Calculated properties

Q: What does v2-sregTM give for NbNi3 (space group Pmmn) (+2% uniaxial strain along [010], other dimensions held)?
A: The DOS within ~0.2 eV of EF is 0.680 states/eV per atom.

Task: estimate the MACE-MPA-0 (machine-learned potential) result for RhFeBaP2 (space group I-4m2, tetragonal) (remark: without LO-TO splitting).
Answer: highest phonon wavenumber at q = 0 (without LO–TO splitting) 327 cm⁻¹

Task: estimate the r2SCAN meta-GGA result for BeCdGeS3O (space group P1) (+2% biaxial strain in the (010) plane).
Answer: strain energy per atom 5.080 meV per atom and avg. in-plane stress (+ = tension) 2.134 GPa

Task: estimate the revTPSS result for TiRuRhMg (space group F-43m) (on the lattice of TiRuRhIn).
Answer: theoretical VBM–CBM gap 0.00 eV

Task: estimate the MS1 result for RbMg4P2As (space group P4/mmm).
Answer: formation energy per atom -0.72 eV atom⁻¹

Task: estimate the r²SCAN+SOC result for Ti3N4 (space group Pnma).
Answer: theoretical direct band gap 0.374 eV

Q: What does PBEsol+SOC give for Al3PtCo2 (space group P4/mmm, tetragonal)?
A: The DOS within ~0.2 eV of EF is 0.337 states/eV per atom.

Task: estimate the r²SCAN+rVV10 result for VWS2Te2 (space group P3m1) (remark: without LO-TO splitting).
Answer: highest phonon wavenumber at q = 0 (without LO–TO splitting) 395 cm⁻¹

Task: estimate the MACE-MPA-0 (machine-learned potential) result for Ge3C (space group R-3m, rhombohedral) ((0001) plane strained biaxially by +2.4%, remaining dimensions unchanged).
Answer: minimum optical phonon frequency ω_min at the Γ point (imaginary modes negative) 37.11 cm⁻¹

Q: What does GGA-PBEsol give for Cr5S4 (space group I4/m, tetragonal) (remark: not the ground state)?
A: The shear sound speed (polycrystalline) is 3.991 km/s and the Debye temperature derived from elastic moduli is 564.3 K.

Task: estimate the LAK result for SnPtTe4 (space group P2/m) (remark: doubtful: it includes the strain energy of another functional's geometry).
Answer: formation energy per atom -0.05 eV atom⁻¹

Q: What does r2SCAN meta-GGA give for Cd2GeSiP4 (space group I-4, tetragonal) (under 3 GPa)?
A: The unit cell dimension a is 5.666 Å, the c-axis length is 10.51 Å, the calculated density is 4.425 g/cm3, the avg. NN distance rNN is 2.318 Å and the ⟨dNN⟩ (P site, 4-fold coordination) is 2.402 Å.

Q: What does r2SCAN meta-GGA give for Cs2SrGe2Se2S2 (space group C2/m) (on the lattice of Cs2SrSn2Se2S2) (remark: without LO-TO splitting)?
A: The highest phonon wavenumber at q = 0 (without LO–TO splitting) is 318 cm⁻¹.

Q: What does HISS give for BaScSiF (space group P4/nmm) (+0.75% biaxial strain in the (100) plane)?
A: The minimum optical phonon frequency ω_min at the Γ point (imaginary modes negative) is 58.63 cm⁻¹.

Task: estimate the GGA-PBEsol result for M'-TaLuO4 (biaxially strained by +2.4% in the (100) plane).
Answer: minimum optical phonon frequency ω_min at the Γ point (imaginary modes negative) 68.60 cm⁻¹, ε∞ (isotropic average) 4.753 and long-wavelength index of refraction (isotropic average) 2.180
Measurements on unstrained TaLuO4 (M'-type fergusonite, P2/a, P2/c) find an electronic permittivity of 4.18 (ceramic, 300 K, infrared reflectivity fit).

Task: estimate the PBEsol+DMFT result for VZr2N3 (space group Amm2, orthorhombic).
Answer: theoretical VBM–CBM gap 0.00 eV